According to HSE06@PBE, 4H-zinc(II) sulfide (P63mc) (+1.5% biaxial strain in the (0001) plane) has a calculated smallest direct gap of 3.457 eV. Measurements on unstrained ZnS (4H, P63mc) find a band gap of 3.85 eV.

At the PET-OMat-S (machine-learned potential) level, monoclinic Al5GaP3As3 (Cm) shows a volume of 22.2 Å³ per atom.

At the PET-OMAD-S (machine-learned potential) level, orthorhombic Y3LaN4 (Cmmm) (-1% biaxial strain in the (001) plane) shows an energy relative to the unstrained cell of 3.041 meV/atom and a mean in-plane stress, positive in tension of -3.196 GPa.

According to DFT-PBE, rhombohedral GaScN2 (R-3m) (remark: doubtful: it includes the strain energy of another functional's geometry) has an energy of formation of -0.92 eV per atom.

At the DFT-r2SCAN level, monoclinic MoWS2Se2 (Pm) (-0.5% biaxial strain in the (001) plane) shows a hole mass (harmonic mean over directions) of 0.806 m_e.

At the GLLB-SC level, Ge3Si3N8 (Cc) (+2% biaxial strain in the (001) plane) shows a mean electron mass of 0.36 electron masses.

At the DFT-HSE06 level, aluminum nitride (AlN) (+1.6% biaxial strain in the (10-10) plane) shows a calculated smallest direct gap of 5.401 eV. In the lab, unstrained AlN (2H, P63mc) shows a band gap of 6.2 eV (300 K).

According to DFT (LDA), trigonal Zn4TeSSe2 (P3m1) (+2% biaxial strain in the (0001) plane, other dimensions held) has a calculated band gap of 0.34 eV.

At the PET-OMat-S+D3(BJ) (machine-learned potential) level, monoclinic VTi2ZrO8 (Cm) shows a shear modulus (Hill average) of 47.08 GPa, a Young's modulus (Hill average) of 128.7 GPa, a Poisson's ratio (Hill average) of 0.367, a longitudinal speed of sound in a polycrystal of 7.496 km/s, a transverse speed of sound in a polycrystal of 3.440 km/s and an elastic Debye temperature of 494.3 K.

At the HSE06@PBE level, trigonal Al4Se3S (P3m1) shows a calculated smallest direct gap of 3.059 eV.

According to PET-MAD-S 1.6 (machine-learned potential), hexagonal Sr2NaAsI2 (P-6m2) has an energy of formation of -1.61 eV per atom.

According to PET-OMat-S (machine-learned potential), orthorhombic AlGa2P2As (Imm2) (remark: without LO-TO splitting) has a top optical phonon of 417 cm⁻¹.

According to DFT-PBEsol, rhombohedral Nb2Hf3N5 (R-3m) (-0.5% uniaxial strain along [1-100]) has a volume of 11.0 Å³ per atom.

At the PET-OMat-S (machine-learned potential) level, tetragonal WTiTaC3 (I4mm) shows a bulk modulus of 317 GPa.

According to DFT (LDA), trigonal ZrSiC2 (P3m1) (remark: doubtful) has a mean electron mass of 0.48 electron masses.

According to DFT-PBE, orthorhombic Al9HfTaTi (Fmm2) has a volume of 16.4 Å³ per atom.

At the HSEsol level, Ga3PAs2 (Imm2) shows a calculated band gap of 1.72 eV.

According to PBE+D3(BJ), hexagonal AlB3N4 (P-6m2) has a lattice constant a of 2.710 Å, a density of 2.248 g/cm³ and a mean distance to the nearest neighbour of 1.564 Å.

At the rev-vdW-DF2 level, monoclinic Ge2BiSb3Te8 (Pm) (+1% biaxial strain in the (001) plane) shows a lattice constant a of 7.531 Å, a lattice constant b of 4.337 Å, a lattice constant c of 13.89 Å, a density of 6.477 g/cm³, a mean distance to the nearest neighbour of 2.994 Å and a shortest distance from Ge to its first shell of neighbours of 2.858 Å.

At the DFT-PBEsol level, monoclinic WHfO5 (Pm) shows a volume of 13.6 Å³ per atom.

At the DFT-PBE level, HfVO4 (Cmmm) (-0.8% uniaxial strain along [100]) shows a net moment of 0.17 μB per atom.

At the revTPSS level, a sheet of BiScSe2Te shows an ionization potential of 5.93 eV.

According to DFT-PBE, orthorhombic zinc orthostannate (Zn2SnO4) (Pbam) has an energy of formation of -1.49 eV per atom.

At the rev-vdW-DF2 level, rhombohedral PbGeP2 (R3m) (at 1.5 GPa) shows a volume of 26.2 Å³ per atom.

At the DFT-PBE level, HfWTi2O8 (Cm) (+3% uniaxial strain along [010]) shows a calculated band gap of 0.00 eV.

At the WC level, GaN (P-6m2) shows a density of states at the Fermi level of 0.294 states/eV per atom and a mean Fermi velocity of 4.941 10⁵ m/s.

According to SCAN, Lu3ScN (Pm-3m) (at 1.5 GPa) has a density of states within about 0.2 eV of the Fermi level of 1.169 states/eV per atom.

At the DFT-PBE level, β-tin(IV) nitride (P63/m) shows a bulk modulus of 102 GPa. In the lab, Sn3N4 (Fd-3m) shows a bulk modulus of 158 GPa (powder, high-pressure X-ray diffraction in argon).

At the MACE-MPA-0 (machine-learned potential) level, tetragonal AlGaAg2S4 (I-4) shows a bulk modulus of 58 GPa.

At the r²SCAN+SOC level, zinc-blende mercuric selenide (F-43m) (-0.75% biaxial strain in the (001) plane) shows a volume of 29.1 Å³ per atom. In experiments on unstrained HgSe (F-43m), the volume is 28.15 Å³/atom (diffraction).

According to DFT-r2SCAN, Pr2TiAlO6 (R-3) (+1% uniaxial strain along [0001]) has a largest spin moment on one atom of 2.142 μB.

According to DFT-r2SCAN, ZnInAlO4 (Imma) (-4.5% uniaxial strain along [010], other dimensions held) has a mean electron mass of 0.29 electron masses.